First-principles data

We ran GGA-PBE on a (010)-oriented surface of lautite (CuAsS) (3.8 Å thick layer) and found that its density of states within about 0.2 eV of the Fermi level is 0.180 states/eV per atom. When akimotoite (MgSiO$_{3}$) is calculated with r²SCAN, the volume is 8.7 Å³/atom. Measurements on MgSiO3 (R-3) find a volume of 8.75 Å³/atom (diffraction). We ran GGA-PBEsol on a neutral Se interstitial in Sn2GeSeTe2 in P3m1 (24-atom cell, from the pure elements) and found that its defect formation energy is 1.70 eV. When the (10-10) surface of hexagonal InGaO3 in P63/mmc (8.6 Å film) is calculated with GGA-PBEsol, the electron affinity is 5.02 eV. When W$_{Nb}$ in NbTa$_{2}$C$_{3}$ in C2/m, monoclinic (1 in every 5 substituted) is calculated with PW91 (remark: doubtful: it includes the strain energy of another functional's geometry), the substitution energy is 1.66 eV. When neutral Mo$_{W}$ in ordered W$_{0.5}$Mo$_{0.5}$O$_{3}$ in P4/n, tetragonal (32-atom supercell, referenced to the pure elements) is calculated with GGA-PBEsol, the defect formation energy is 0.77 eV. When a (010)-oriented surface of AgAu$_{2}$ in Immm, orthorhombic (4.1 Å thick layer) is calculated with PW91, the density of states within about 0.2 eV of the Fermi level is 0.315 states/eV per atom. We ran LAK on AlZr$_{2}$HfC$_{4}$ in Pmmm, orthorhombic (remark: doubtful: it includes the strain energy of another functional's geometry) and found that its energy of formation is -0.48 eV/atom. When the (010) surface of AgCuS in Cmcm (13.4 Å film) is calculated with GGA-PBEsol, the ionization energy is 4.84 eV. We ran LDA on SnGe$_{2}$S$_{2}$Te in P3m1, trigonal and found that its calculated band gap is 0.39 eV. We ran GGA-PBEsol on HfGeSi$_{2}$O$_{8}$ in C222, orthorhombic and found that its mean distance from Ge to its 6 nearest neighbours is 1.903 Å. When a (001)-oriented surface of rock salt NaI (12.8 Å thick layer) is calculated with r²SCAN, the mean distance to the nearest neighbour is 3.185 Å, the distance between the film's outermost nuclei is 9.841 Å and the shortest distance between two atoms is 3.142 Å. When a (11-20)-oriented surface of GaBP$_{2}$ in P3m1, trigonal (5.3 Å thick layer) is calculated with WC, the ionization energy is 5.29 eV. We ran GGA-PBE on Nb$_{Mo}$ (site 2 of 2) in MoN in P6$_{3}$/mmc, hexagonal (1 in every 16 substituted) and found that its substitution energy is -1.44 eV. When a (110)-oriented surface of InKS$_{2}$ in I-42d, tetragonal (7.6 Å thick layer) is calculated with HSE06@PBE, the electron affinity is 2.61 eV. We ran GGA-PBEsol on Hf$_{7}$Ba$_{2}$O$_{16}$ in R-3, rhombohedral and found that its lattice constant a is 6.397 Å and its lattice constant c is 26.87 Å.